1. BaHfP2 (R-3m): hybrid DFT (HSE06) volume 24.5 Å³ per atom
2. LiHfRhGe (F-43m): DFT-PBEsol (remark: without LO-TO splitting) highest zone-center phonon frequency 411 cm⁻¹
3. Y2PdAu3Ga4 (P-4m2): DFT (r2SCAN) bulk modulus 112 GPa
4. Sc2CrAuC (Cmmm), 120° spiral spin structure: DFT (r2SCAN) (remark: doubtful) volume 16.1 Å³ per atom
5. Zr3AlN (Cmcm), +2% uniaxial deformation along [010]: DFT-PBEsol density of states within about 0.2 eV of the Fermi level 0.642 states/eV per atom, energy relative to the unstrained cell 3.295 meV/atom, uniaxial stress, positive in tension 3.017 GPa
6. Au4Sn2BiSb (I-4m2): SevenNet-0 (machine-learned potential) volume 25.0 Å³ per atom
7. O3-NaScO2: TPSS theoretical smallest direct gap 4.829 eV
8. trirutile-type MgBi2O6: DFT (r2SCAN) formation energy -1.42 eV per atom
9. CH7P7O4 (Pc), (100)-plane biaxial strain: +2%: r2SCAN+D3(BJ)-ATM theoretical band gap 1.30 eV
10. Ru2Co8In5Ga (I4/mmm): mBEEF density of states within about 0.4 eV of the Fermi level 0.594 states/eV per atom, spin polarisation near the Fermi level -26.29 %, largest spin moment on one atom 1.841 μB
11. Rb2K2Zn2SiGe (Cm), Cm order with 50% unlike pairs: PET-MAD-S 1.6 (machine-learned potential) energy relative to the Amm2 order -0.063 meV/atom
12. FePt2Ge (Fm-3m): DFT (r2SCAN) volume 14.7 Å³ per atom
13. WAlO4 (Cmmm): PET-MAD-S 1.6 (machine-learned potential) volume 9.9 Å³ per atom [measured: WAlO4 (C2/m): volume 9.78 Å³/atom (diffraction)]
14. Ni2AgCuAl6 (P3m1): DFT (r2SCAN) volume 14.7 Å³ per atom
15. Pd3Cu2In2 (R-3m): HSEsol density of states within about 0.2 eV of the Fermi level 0.278 states/eV per atom
16. Rh5AgP (P4/mmm): PET-OMat-S (machine-learned potential) (remark: without LO-TO splitting) highest zone-center phonon frequency 333 cm⁻¹
17. TiCo4Ge6 (I-42m): PET-OMat-S (machine-learned potential) formation energy -0.24 eV per atom
18. RbKCdTe (F-43m): DFT-PBEsol (remark: without LO-TO splitting) highest zone-center phonon frequency 103 cm⁻¹
19. brookite TiO2 (Pbca): DFT (r2SCAN) hole mass (harmonic mean over directions) 1.502 m_e, median energy of the optical transitions 5.686 eV [measured: TiO2 (anatase, I41/amd): hole mass 0.8 m_e (298 K)]
20. Au2CuIn (Pmmn): optB88-vdW theoretical band gap 0.00 eV
21. La2Ni4RhB4 (Fmmm): DFT-PBEsol formation energy -0.45 eV per atom
22. CdClI (P2_1/m): rev-vdW-DF2 lattice constant a 6.702 Å, lattice constant b 4.102 Å, lattice constant c 6.938 Å, density 4.806 g/cm³, mean distance to the nearest neighbour 2.758 Å, β of the conventional cell 95.54 °
23. Na2Nb2SeS5 (Cm): SevenNet-0 (machine-learned potential) formation energy -0.93 eV per atom
24. Fe2Ni7 (P-62m): PBEsol+DMFT largest lasting moment of a d shell in the paramagnet 2.421 μB, largest instantaneous moment of a d shell 2.691 μB